Calculated properties

[SCAN] Au3 S2 Ta1 Te2 in Cmm2, -0.8% (010) biaxial strain: hole conductivity effective mass (directional harmonic mean) = 0.286 m_0, energy relative to the unstrained structure = 0.996 meV per atom, average in-plane stress (σ_xx + σ_yy)/2 (tensile > 0) = -0.673 GPa
[DFT (PBE)] Ga1 N3 Sc1 Y1 in P3m1: conduction-band effective mass = 0.36 m_0
[DFT (PBE)] Co2 Cu1 Mo1 in P4/mmm: lowest zone-centre optic mode frequency (negative when imaginary) = 156.6 cm-1
[DFT (PBE)] Ge1 Hf1 O4 in P-421m: hole conductivity effective mass (directional harmonic mean) = 1.886 m_0
[DFT (PBEsol)] S7 Se1 Sn4 in R3m: atomic volume = 24 Å^3/atom
[GFN1-xTB (tight binding)] GeSi2N4 in Pm, -2.25% biaxial strain in the (010) plane: calculated lowest direct bandgap = 4.656 eV
[DFT (PBE)] KNaNiF4 in Fmm2, at 2.5 GPa: conduction-band effective mass = 9.21 m_0
[GFN1-xTB (tight binding)] Al3 Ga4 P7 in R3m, +2% (0001) biaxial strain: energy relative to the unstrained structure = 7.982 meV per atom, average in-plane stress (σ_xx + σ_yy)/2 (tensile > 0) = 2.807 GPa
[DFT (PBE)] Ag4 In1 in P-6m2: calculated E_g = 0.0 eV
[DFT (PBEsol)] Ag4 Sc1 in I4/m, under an applied pressure of 8 GPa: cell length a = 6.391 angstrom, cell parameter along the c axis = 3.957 angstrom, ρ = 9.790 g/cc, mean distance to the closest neighbouring atom = 2.825 angstrom, minimum first-shell distance around Sc = 2.831 angstrom, longest Sc bond length in the first coordination shell = 2.858 angstrom [measured: Ag4 Sc1 (MoNi4 type (D1a), I4/m) at ambient pressure: a = 6.574, c = 4.069 Å (powder)]
[r2SCAN meta-GGA] W3MoO12 in P4/mmm: cell length a = 7.609 angstrom, cell parameter along the c axis = 3.804 angstrom, ρ = 6.329 g/cc, mean distance to the closest neighbouring atom = 1.901 angstrom
[DFT-LDA] NiAs-type CrSb: net magnetic moment μ = 1.3 Bohr magnetons per atom
[DFT-LDA] CrCo2Al in Fm-3m: density of states within about 0.2 eV of the Fermi energy = 1.054 states/eV per atom, average band velocity magnitude at E_F = 1.219 10⁵ m/s, spin polarization ratio near the Fermi energy = 95.90 %, largest on-site spin moment = 1.380 μB
[PET-MAD-S 1.6+D3(BJ) (machine-learned potential)] orthorhombic CaF2: formation energy per atom = -4.3 eV atom⁻¹ [measured: CaF2 (fluorite, Fm-3m): formation enthalpy -1215 kJ/mol (298 K)]
[DFT (PBEsol)] Al1 C2 In1 Ti4 in P-6m2, +3% biaxial strain parallel to (0001), zero out-of-plane strain: density of states within about 0.2 eV of the Fermi energy = 0.326 states/eV per atom, energy relative to the unstrained structure = 27.92 meV per atom, average in-plane stress (σ_xx + σ_yy)/2 (tensile > 0) = 9.979 GPa
[HSEsol] Fe2 Lu1 O4 in R-3m, moments aligned ferromagnetically: calculated E_g = 0.0 eV [measured: Fe2 Lu1 O4 (R-3m): optical gap 0.5 eV (roughly, the onset of charge transfer from Fe²⁺ to Fe³⁺, at an unstated temperature, from optical transmittance, on a single crystal)]